Simulation summary

At the r²SCANh level, stannite CuZn2GaSe4 (I-42m) shows a formation energy of -0.77 eV per atom.

At the GGA-PBE level, LaGe3 (P63/mmc) (no spin) shows a mass density of 6.67 g/cm^3, a cohesive energy (E_coh) of 4.35 eV per atom and a D(EF) of 0.45 per eV per atom.

According to r2SCAN meta-GGA, IrFe4P (P-3m1, #164) has a net magnetization of 1.84 Bohr magnetons per atom.

At the PBEsol+DMFT at 600 K with a fixed double counting level, Heusler AlTiCo2 (double counting: fixed, kelvin: 600) shows a spectral weight on magnetic ions normalised to the total at the poorer edge of the DMFT energy gap, assigned 0 if there is no gap or a broad band sets it of 0.0 %.

According to r²SCAN+U, FeOF (P31m) has a net magnetization of 0.56 Bohr magnetons per atom.

According to r²SCAN+U, OsAlMn2O6 (P21/c, #14) has a formation energy of -2.08 eV per atom.

Experiment gives AuRbO2 (Cmcm) a density of 6.2 g/cm³ (KCuO2 type, X-ray diffraction). At the HSE06 hybrid DFT level, AuRbO2 (Cmcm, #63) shows a calculated direct gap Eg^dir of 3.86 eV, a mass density of 5.90 g/cm^3 and an E_compound − E_competing phases of -113 meV/atom.

At the GGA-PBE level, ZnNiCr8 (P4mm, #99) (spin-paired calculation) shows a formation energy of 0.07 eV per atom.

According to r²SCAN+rVV10, La2Bi (I4/mmm) has a formation energy of -0.93 eV per atom.

Measurements on YNaS2 (R-3m) find a volume of 22.49 Å³/atom (302 K, diffraction). At the HSE06 hybrid DFT level, YNaS2 (R-3m, #166) shows a cell volume per atom of 22.6 Å³/atom.

According to r²SCAN+rVV10, SrPdF6 (R-3) has a cell volume per atom of 14.5 Å³/atom.

According to GGA-PBE, RhSr2H5 (I4mm, #107) has a formation energy of -0.56 eV per atom.

According to GGA-PBE, Tl8TeSe3 (R-3m) has a cell volume per atom of 40.4 Å³/atom.

According to r2SCAN meta-GGA, TiPdAl (P63/mmc) has a net magnetization of 0.00 Bohr magnetons per atom.

At the HSEsol level, Ba2IBrF2 (Pmma, #51) shows a net magnetization of 0.00 Bohr magnetons per atom.

At the r²SCAN+U level, MnLiF3 (Pm-3m, #221) shows a mass density of 4.19 g/cm^3 and an E_compound − E_competing phases of 329 meV/atom.